DFT results

## Bi2FeF8 in No. 12, (001) in-plane biaxial strain of +0.5%
r²SCAN+rVV10 results
magnetic moment: 0.36 μB per atom

## TiSi2O6 in No. 5, ε_[010] = +3.6%, uniaxial
rSCAN results
hole conductivity effective mass (directional harmonic mean): 2.825 m_e

## Sn4CuInNi2 in No. 164, cell parameters taken from Ni2PdCuSn4
PBEsol results
average DOS within approximately ±0.2 eV of the Fermi level: 0.383 states/eV per atom
arithmetic mean of the Voigt and Reuss shear moduli: 48.67 GPa
E_VRH: 130.5 GPa
C11: 199.1 GPa
C12: 122.5 GPa
C13: 99.54 GPa

## cubic Ti2MgO4, ε_[111] = -1.2%, uniaxial
r²SCAN results
calculated band gap Eg: 0.00 eV

## NbO in Pm-3m
AM05 results
V/N: 12.3 Å³/atom
experimental value: volume = 12.44 Å³/atom (diffraction)

## CuScO3 in No. 57
PBEsol results
formation energy per atom: -2.04 eV/atom

## Rh2SrSiGe in No. 42, I4mm ordering
MACE-MPA-0 (machine-learned potential) results
V/N: 19.0 Å³/atom

## keatite (silicon(IV) oxide)
SOGGA11 results
calculated Eg (direct): 6.519 eV
experimental value: SiO2 (P42/mnm): optical gap = 8.75 eV (single crystal, 290 K, optical absorption threshold)